DFT results

## KSmS2 (space group R-3m, No. 166)
DFT (r2SCAN) results
volume per atom: 27 Å³/atom
experiment: volume 26.78 Å³/atom (293 K, diffraction)

## CBrN (space group R3m, No. 160)
MACE-MPA-0+D3(BJ) (machine-learned potential) results
volume per atom: 26 Å³/atom

## Zr3Al2 (space group P4/mbm), at 10 GPa
MACE-MPA-0 (machine-learned potential) results
volume per atom: 19 Å³/atom

## In2PAs (space group P3m1, No. 156)
GFN1-xTB (tight binding) results
remark: doubtful: it relaxed to a cell whose proportions differ from the given one's by over 8%
volume per atom: 20 Å³/atom

## ThSi2-type BaGe2 (space group I41/amd)
PBEsol+SOC results
volume per atom: 27 Å³/atom
experiment: volume 27.76 Å³/atom (diffraction)

## SrCaCo8Sn4 (space group I422, No. 97)
SevenNet-0 (machine-learned potential) results
volume per atom: 17 Å³/atom

## Rh4CuAl5 (space group P4/mmm, No. 123), -2.4% equibiaxial strain in (001)
SOGGA11 results
volume per atom: 13 Å³/atom

## RuNi2AlC (space group P4/mmm, No. 123)
optPBE-vdW results
volume per atom: 12 Å³/atom